1. YCdCu (I4mm, no. 107): optB88-vdW calculated band gap 0.00 eV
2. luzonite (Cu<sub>3</sub>AsS<sub>4</sub>), uniaxial [100] strain of +3%: HSE03 (remark: doubtful) calculated band gap 0.91 eV [experiment: unstrained Cu3AsS4 (I-42m): band gap 1.2 eV]